Simulation summary

compound, symmetry, system, functional, result, experimental value
TlS, P63/mmc, -, HSE06, calculated least direct gap 1.73 eV, "TlS (TlS II, α-NaFeO2 type, R-3m): optical gap = 1.0 eV (298 K, high-pressure phase retained at ambient pressure, uncertainty 0.1 eV, optical absorption)"
ZrSnCl6, P-31c, -, r²SCAN, volume 31.3 Å³ per atom, -
Fe2VS4, Cc, -, r²SCAN+rVV10, volume 16.5 Å³ per atom, -
LiMnNiSi, F-43m, -, r²SCAN, lead of parallel spins over the best other order 245 meV per magnetic atom, -
RbNi(SeH)Se, Fmm2, -, DD-r²SCANH with spin-orbit coupling, calculated band gap 1.47 eV, -
orthorhombic BaZn2As2, -, -, HSEsol, calculated band gap 0.68 eV, "BaZn2As2 (tetragonal ThCr2Si2-type (beta), I4/mmm): band gap = 0.23 eV (ceramic, four-probe dc conductivity)"
GaTaF6, R3, nonmagnetic calculation, r²SCAN, formation energy -3.04 eV per atom, -
PbF3, R-3, -, r²SCAN+rVV10, density 8.14 g/cm³; cohesive energy 3.77 eV/atom, -